Computed values

Ta4Ru in I4/m by PET-MAD-S 1.6 (machine-learned potential) => bulk modulus 169 GPa
Zr3RuZn2 in P4/mmm by HSE => bulk modulus 135 GPa
RbKZrCl6 in I-4 by r²SCAN => bulk modulus 13 GPa
La3Au3AsP2H3 in R3 by GGA-PBEsol => bulk modulus 93 GPa
CrPt3 in P63/mmc by GGA-PBEsol => bulk modulus 263 GPa
Sb2Se3 in C2/m by r2SCAN+D3(BJ) => bulk modulus 35 GPa [lab value: Sb2Se3 (Pnma): bulk modulus = 30 GPa (powder, pressure-volume equation of state)]
La2GaTe in R-3m by GGA-PBEsol => bulk modulus 55 GPa
Ta5Nb6Pd in Immm by GGA-PBEsol => bulk modulus 196 GPa
Co3NiAl3 in R3m by MEAM (force field) (remark: doubtful: it relaxed to a cell whose proportions differ from the given one's by over 8%) => bulk modulus 151 GPa
Ga4Al2As3P3 in C2 by PET-OMAD-S (machine-learned potential) => bulk modulus 73 GPa
Ba2Y2LiCuSe6 in Pm by r²SCAN => bulk modulus 46 GPa
ordered Ca3Sn0.75Si0.25O in P4/mmm by MACE-MPA-0 (machine-learned potential) => bulk modulus 60 GPa